Computed values

| crystal | space group | system | method | computed band gap [eV] | experiment |
|---|---|---|---|---|---|
| BaPd(IO3)4 | #1 | - | r2SCAN meta-GGA | 2.34 | band gap = 1.97 eV (UV-vis diffuse reflectance) |
| paraelectric antimony sulphoiodide | - | - | r2SCAN meta-GGA | 1.92 | band gap = 1.89 eV (paraelectric orthorhombic Pnma, single crystal, 300 K, optical absorption spectroscopy) |
| K3Ta2AsSe11 | Cc | on the r2SCAN+rVV10 structure | HISS | 2.27 | - |
| CsAg5Te3 | #136 | on the r2SCAN+rVV10 structure | HSE06 hybrid DFT | 0.51 | - |
| α-iron tetraphosphide | - | on the r2SCAN structure | HSE06 hybrid DFT | 2.05 | band gap = 0.32 eV (monoclinic, 300 K, thermal gap, twice the resistivity activation energy, resistivity vs temperature) |
| antimonselite (diantimony triselenide) | - | on the r2SCAN+rVV10 structure | QSGW with the vertex | 1.52 | band gap = 1.2 eV (300 K) |
| gamma-Ge3N4 | Fd-3m | on the r2SCAN structure | r2SCAN0 | 4.46 | - |
| rock-salt magnesium monosulfide | #225 | - | optB86b-vdW | 2.82 | - |
| tetragonal BiOCl | P4/nmm | on the r2SCAN+rVV10 structure | LC-ωPBE | 8.33 | band gap = 3.21 eV (undoped) |
| nickel(II) niobate (NiNb2O6) | #60 | on the r2SCAN+U structure | CAM-B3LYP | 7.24 | band gap = 2.2 eV (columbite-type orthorhombic) |
| KSi2P3 | #15 | on the r2SCAN structure | CAM-B3LYP | 4.47 | - |
| disilver chromate (Ag2CrO4) | #62 | on the r2SCAN structure | CAM-B3LYP | 5.43 | band gap = 1.75 eV (powder) |